DFT results

Formula, Space group, Case, Theory, Remark, Result, measured
Cd2MgTe4Zn, Pm, under 3 GPa pressure, PET-OMat-S (machine-learned potential), -, atomic volume 31.8 Å3/atom, -
Pt2Pb7Sn, Cm, -, GGA-PBEsol, -, formation energy -0.15 eV/atom, -
Al2AsB2N3, P-6m2, -, rev-vdW-DF2, -, atomic volume 15.7 Å3/atom, -
rock salt OZn, -, under biaxial strain of +3% in the (001) plane, rigid-ion Morse (force field), -, atomic volume 9.4 Å3/atom, "unstrained OZn (P63mc): volume = 11.90 Å³/atom (293 K, diffraction)"
CdHgSTe, R3m, -, Stillinger-Weber (force field), without LO-TO splitting, maximum zone-center phonon frequency (no LO-TO splitting) 328 cm^-1, -
CoNiSi4, R-3m, under biaxial strain of +1% in the (10-10) plane, GFN1-xTB (tight binding), -, energy relative to the unstrained structure 1.224 meV/atom; ⟨σ_∥⟩ (tension positive) 1.381 GPa, -
BrClTi, P4/nmm, -, SCAN, -, maximum local spin moment 1.686 μ_B, -
Hf3S4Se2, P-3m1, under biaxial strain of -1% in the (0001) plane, PBE+D3(BJ), -, lowest zone-centre optic mode frequency (negative when imaginary) 20.76 cm^-1, -
C2Nb3V, P3m1, under +4.5% shear between [1-100] and [11-20], HSE, -, computed band gap E_g 0.00 eV, -
O6Pb2TiZr, P4mm, "uniaxial ε_[100] = +1.6%, ε_⊥ = 0", GGA-PBEsol, -, mean NN distance 2.044 Å; minimum first-shell distance around Ti 1.754 Å; maximum distance from Ti to its first-shell neighbors 1.978 Å, -
KLaO6Ti2, Amm2, under +1.12% shear between [100] and [001], GGA-PBE, -, mean NN distance 2.060 Å; minimum first-shell distance around K 2.753 Å; maximum distance from K to its first-shell neighbors 2.974 Å, -
HfZr, P-6m2, -, GGA-PBE, -, D(E) averaged from about 0.2 eV below to about 0.2 eV above E_F 0.907 states/eV per atom; average Fermi velocity 3.112 10⁵ m/s, -
GaO6Sc3, R3, under biaxial strain of -1.5% in the (11-20) plane, PET-MAD-S 1.6 (machine-learned potential), -, atomic volume 11.0 Å3/atom, -
Ba4O15PbSn5, P4/mmm, -, PET-OMAD-S (machine-learned potential), -, atomic volume 13.9 Å3/atom, -
HfO6TaTi, Imm2, -, r²SCAN, "doubtful: the run may have ended in a false, metastable or unconverged electronic or spin state", a 3.518 Å; b lattice parameter 4.960 Å; unit-cell edge length c 10.47 Å, -
ReS4Sn, P2/m, -, rev-vdW-DF2, -, crystal density 5.962 g/cm³; mean NN distance 2.425 Å; a 5.438 Å; b lattice parameter 3.383 Å; unit-cell edge length c 6.569 Å; conventional unit cell angle β 93.38 degrees, -
GeNi4Pt4Si7, Pm, under biaxial strain of -2.4% in the (001) plane, GGA-PBEsol, -, D(E) averaged from about 0.4 eV below to about 0.4 eV above E_F 0.304 states/eV per atom; energy relative to the unstrained structure 17.33 meV/atom; ⟨σ_∥⟩ (tension positive) -8.721 GPa, -
LaO8Sb3, Cm, constrained to the LaBi3O8 lattice, GGA-PBEsol, -, direction-averaged hole mass m_h (harmonic mean) 1.382 m0, -
bronze-phase O2Ti, -, under uniaxial strain of +1.2% in the [010] direction, GFN1-xTB (tight binding), -, atomic volume 10.6 Å3/atom, unstrained O2Ti (P42/mnm): volume = 10.41 Å³/atom (diffraction)
Ni3RuSi4, R3, -, SevenNet-0 (machine-learned potential), -, elastic constant C44 33.92 GPa; Hill-averaged Poisson ratio 0.410; longitudinal wave velocity of the polycrystalline aggregate 5.742 km s⁻¹; transverse wave speed c_T in a polycrystalline solid 2.247 km s⁻¹; Debye temperature from elastic constants 331.8 K, -
Y6ScInN8, C2/m, -, GGA-PBEsol, -, a 22.05 Å; b lattice parameter 3.390 Å; unit-cell edge length c 5.884 Å; crystal density 6.106 g/cm³; mean NN distance 2.366 Å; conventional unit cell angle β 95.40 degrees, -
Nb2SSe7W2, P3m1, under 8 GPa pressure, PBE+D3(BJ), -, computed band gap E_g 0.00 eV, -
Al2AsBi, R3m, -, PET-OMAD-S (machine-learned potential), -, lowest zone-centre optic mode frequency (negative when imaginary) 49.88 cm^-1, -
Al2InP3, P3m1, constrained to the InAl2As3 lattice, RPBE, -, computed band gap E_g 1.01 eV, -